Calculated properties

Ta₂WPtSi₄ (space group Pm), -1.5% uniaxial strain parallel to [010] by GGA-PBE => cell parameter a 4.762 Å, b lattice parameter 4.119 Å, c-axis length 6.266 Å, volumetric mass density 11.68 g/cc, average nearest-neighbor distance 2.504 Å, minimum distance from W to its nearest neighbors 2.457 Å
Na₂Bi₂S₃Te (space group Cm), +0.8% uniaxial strain parallel to [100] by GGA-PBE => cell parameter a 14.39 Å, b lattice parameter 4.167 Å, c-axis length 7.247 Å, volumetric mass density 5.328 g/cc, average nearest-neighbor distance 2.870 Å, minimum distance from S to its nearest neighbors 2.803 Å
CdHgTe₂ (space group P3m1) by GGA-PBE => cell parameter a 4.691 Å, c-axis length 30.75 Å, volumetric mass density 6.438 g/cc, average nearest-neighbor distance 2.874 Å, minimum distance from Hg to its nearest neighbors 2.877 Å, distance from mercury to the furthest atom in its first coordination sphere 2.888 Å
Zr₃HfO₈ (space group P-4m2), biaxial ε_∥ = +1.5%, (001) plane by GGA-PBEsol => cell parameter a 3.632 Å, c-axis length 10.27 Å, volumetric mass density 7.113 g/cc, average nearest-neighbor distance 2.086 Å, minimum distance from O to its nearest neighbors 2.078 Å, distance from oxygen to the furthest atom in its first coordination sphere 2.089 Å
TaMoS2Te2 (space group P3m1) by PBE+D3(BJ) => cell parameter a 3.390 Å, c-axis length 12.72 Å, volumetric mass density 7.817 g/cc, average nearest-neighbor distance 2.545 Å, minimum distance from Mo to its nearest neighbors 2.429 Å, distance from molybdenum to the furthest atom in its first coordination sphere 2.720 Å
Ba₅Co₂SbO₁₀ (space group P1) by PBE+U => cell parameter a 5.650 Å, b lattice parameter 5.650 Å, c-axis length 10.47 Å
Nb₂CAs MAX phase, biaxial ε_∥ = +1.2%, (0001) plane by r2SCAN meta-GGA => cell parameter a 3.385 Å, c-axis length 11.76 Å, volumetric mass density 7.763 g/cc, average nearest-neighbor distance 2.354 Å, minimum distance from As to its nearest neighbors 2.680 Å, distance from arsenic to the furthest atom in its first coordination sphere 2.680 Å; vs measured: unstrained Nb2CAs (P63/mmc): a = 3.322, c = 11.911 Å (293 K, powder XRD), density 8.05 g/cm³
Eu2Cu5Si8 (space group P-3m1) by PBE+U => cell parameter a 4.087 Å, c-axis length 17.74 Å